Task: estimate the DFT (r2SCAN) result for Sr₂BeN₂ (space group C2/m).
Answer: total magnetic moment per atom 0.00 Bohr magnetons per atom

Task: estimate the r2SCAN+rVV10 result for sphalerite (zinc sulfide).
Answer: total magnetic moment per atom 0.00 Bohr magnetons per atom

Q: What does DFT (r2SCAN) give for CaLaMgTaO₆ (space group Pc)?
A: The total magnetic moment per atom is 0.00 Bohr magnetons per atom.

Task: estimate the DFT (r2SCAN) result for Ba₂Mn₂O₅ (space group Imma) (remark: the magnetic order is undecided).
Answer: total magnetic moment per atom 0.89 Bohr magnetons per atom

Task: estimate the DFT (r2SCAN) result for L10 CoPt (space group P4/mmm).
Answer: total magnetic moment per atom 1.23 Bohr magnetons per atom
In the lab, CoPt (P4/mmm) shows a net moment of 1.2 μB/atom.

Q: What does r2SCAN+rVV10 give for antifluorite lithium sulfide?
A: The total magnetic moment per atom is 0.00 Bohr magnetons per atom.

Q: What does r2SCAN+U give for CoPt₃O₆ (space group Cmmm)?
A: The total magnetic moment per atom is 0.00 Bohr magnetons per atom.

Task: estimate the DFT (r2SCAN) result for YNi₄As₂ (space group P4₂/mnm).
Answer: total magnetic moment per atom 0.00 Bohr magnetons per atom

Task: estimate the r2SCAN+rVV10 result for Ag₂ZnSiO₄ (space group Pc).
Answer: total magnetic moment per atom 0.00 Bohr magnetons per atom

Q: What does DFT (r2SCAN) give for Sr₂O(CN₂) (space group Pnma)?
A: The total magnetic moment per atom is 0.00 Bohr magnetons per atom.

Q: What does DFT (r2SCAN) give for CsNbN2 (space group Fd-3m)?
A: The total magnetic moment per atom is 0.00 Bohr magnetons per atom.

Task: estimate the hybrid DFT (HSE06) result for In₂Sn₃S₇ (space group P2₁/m).
Answer: total magnetic moment per atom 0.00 Bohr magnetons per atom